First-principles data

Within r²SCAN, Ni (I4/mmm) is found to have a largest single-site spin moment (m_max) of 0.255 μB. In experiments on Ni (Fm-3m), the ordered moment is 0.62 μB (for Ni, neutron scattering).